{"formula": "Pd2Cu5Be5", "sg": "P4/mmm", "xc": "r²SCAN", "atomic volume [A^3/atom]": 10.4}
{"formula": "CaTe2", "sg": "Pa-3", "xc": "r2SCAN+rVV10", "atomic volume [A^3/atom]": 35.5}
{"formula": "wolframite-type MgMoO4", "measured": "MgMoO4 (C2/m): volume 13.23 Å³/atom (293 K, diffraction)", "xc": "HSE", "atomic volume [A^3/atom]": 10.8}
{"formula": "Li8TcO6", "sg": "R-3", "xc": "r2SCANh", "atomic volume [A^3/atom]": 8.3}
{"formula": "BiSb", "sg": "I4mm", "xc": "r2SCAN+rVV10", "atomic volume [A^3/atom]": 32.6}
{"formula": "LaOI", "sg": "P4/nmm", "measured": "volume 26.12 Å³/atom (diffraction)", "xc": "r²SCAN", "atomic volume [A^3/atom]": 27.6}
{"formula": "GaAlO3", "sg": "R32", "xc": "r²SCAN", "atomic volume [A^3/atom]": 9.1}
{"formula": "Hf14Zr2C9", "sg": "R-3m", "xc": "r²SCAN", "atomic volume [A^3/atom]": 15.9}
{"formula": "Ni6SiO8", "sg": "Fm-3m", "xc": "HSE", "atomic volume [A^3/atom]": 9.4}
{"formula": "Ca2AsF3", "sg": "P2221", "xc": "r²SCAN", "atomic volume [A^3/atom]": 16.5}
{"formula": "NaNb3O5F6", "sg": "P6322", "xc": "r2SCANh", "atomic volume [A^3/atom]": 15.2}
{"formula": "CaGaF5", "sg": "C2/c", "case": "spin-paired calculation", "xc": "r2SCAN+U", "atomic volume [A^3/atom]": 14.0}
{"formula": "HgIn4P5", "sg": "I-4", "xc": "r2SCAN+rVV10", "atomic volume [A^3/atom]": 25.3}
{"formula": "ZnIn6As4Se4", "sg": "F-43m", "xc": "r2SCAN+rVV10", "atomic volume [A^3/atom]": 27.9}
{"formula": "TmY2O3BrCl2", "sg": "P-3m1", "xc": "r2SCAN+D4", "atomic volume [A^3/atom]": 19.6}
{"formula": "Be3SiAs2Te2", "sg": "P-4m2", "xc": "r²SCAN", "atomic volume [A^3/atom]": 20.7}